First-principles data

MACE-MPA-0 (machine-learned potential) predicts that intermetallic YZn$_{5}$ (P6/mmm) has an average volume per atom of 17.0 Å³ per atom. In experiments on it, the volume is 17.00 Å³/atom (diffraction).